DFT results

compound	symmetry	case	method	remark	result	experimental value
L10 FeNi	P4/mmm	-	SCAN	-	density of states within about 0.2 eV of the Fermi energy 0.576 states/eV per atom; average band velocity magnitude at E_F 5.470 10⁵ m/s; degree of spin polarisation around E_F -54.63 %; maximum site-projected spin moment 2.871 μ_B	FeNi (alloy, Fm-3m): ordered moment 2.6 μB (for Fe, neutron diffuse scattering)
half-Heusler TiNiSi	-	-	PBEsol	-	lattice parameter along the a axis 5.517 Å; density 5.326 g cm⁻³; avg. NN distance r_NN 2.389 Å	-
YAgZnP2	P3m1	-	HSE06@PBE	-	calculated VBM–CBM gap 0.97 eV	-
PbCdTe2	C2/m	-0.5% isotropic strain within the (001) plane	PBE	-	E(ε) − E(0) 0.420 meV atom⁻¹; avg. in-plane stress (+ = tension) -0.368 GPa	-
Au2In2SeS3	C2	-	PBEsol	-	lowest q = 0 optical phonon frequency ν_opt (minus sign if imaginary) 43.20 cm^-1	-
GST124	-	2D sheet, uniaxial ε = +2% along the shortest lattice translation	LDA	doubtful	electron affinity (EA) 4.70 eV	-
IrNiSi2	Pmn21	-3% biaxial strain in the (001) plane	PBE	-	largest Si–ligand distance in the first coordination shell 2.673 Å; out-of-plane strain ε_⊥ for the (001) orientation 2.965 %	-
hafnium titanate	Pmmn	P = 8 GPa	SevenNet-0 (machine-learned potential)	-	volume 10.2 Å³/atom	-
In2GaAlN4	I-4	-1.5% isotropic strain within the (001) plane	PBEsol	-	E(ε) − E(0) 3.736 meV atom⁻¹; avg. in-plane stress (+ = tension) -3.041 GPa	-
rock-salt hafnium monocarbide	-	-	vdW-DF-cx	-	volume 12.4 Å³/atom	-
HfZrSe2Te2	-	sheet, +3.6% biaxial strain in its plane	PET-OMat-S (machine-learned potential)	-	E(ε) − E(0) 21.61 meV atom⁻¹; mean normal membrane stress (tension positive) 2.120 N/m	-
PbHfH6	R-3m	-	PBE	-	volume 9.2 Å³/atom	-